* CsCl-type RuAl: BLYP density of states N(E) averaged over approximately EF ± 0.2 eV 0.867 states/eV per atom, ⟨vF⟩ 5.152 10⁵ m/s, arithmetic mean of the Voigt and Reuss shear moduli 89.74 GPa, isotropic Young's modulus in the Voigt–Reuss–Hill (VRH) scheme 230.1 GPa, elastic stiffness constant C11 277.1 GPa, elastic stiffness constant C12 125.5 GPa; vs lab value: shear modulus = 106 GPa (polycrystal, experimental column of Table 8), Young's modulus = 271 GPa (polycrystal, experimental column of Table 8)
* TiSiO4 in F-43m: rigid-ion Morse (force field) arithmetic mean of the Voigt and Reuss shear moduli 34.39 GPa, isotropic Young's modulus in the Voigt–Reuss–Hill (VRH) scheme 93.32 GPa, elastic stiffness constant C11 132.7 GPa, elastic stiffness constant C12 96.51 GPa, elastic stiffness constant C44 52.79 GPa, VRH Poisson's ratio 0.357
* ScNbSe4 in P-6m2, (0001) plane strained biaxially by -2.4%: PBE+D3(BJ) a 3.373 Å, unit-cell edge length c 13.09 Å, calculated density 5.845 g/cm3, average distance from each atom to its closest neighbor 2.630 Å, shortest Sc–neighbor distance in the first coordination shell 2.675 Å, maximum first-shell bond length around scandium 2.675 Å
* ordered W0.5Mo0.5S2, 2D form, -0.75% equibiaxial in-plane strain: PBE ionization potential (IP) 5.81 eV
* Rb2ClI in R-3m: r2SCAN volume per atom 42.8 Å³/atom
* Ta2Co in I4/mcm, (001) plane strained biaxially by -2%: PBE density of states N(E) averaged over approximately EF ± 0.2 eV 0.852 states/eV per atom, strain energy 17.25 meV/atom, average in-plane stress (tensile positive) -8.956 GPa
* Ti3SiO8 in C2/m, +2% biaxial strain in the (001) plane: PET-OMat-S+D3(BJ) (machine-learned potential) strain energy 8.233 meV/atom, average in-plane stress (tensile positive) 6.807 GPa
* W4Ti in I4/m: PET-OMAD-S (machine-learned potential) volume per atom 15.6 Å³/atom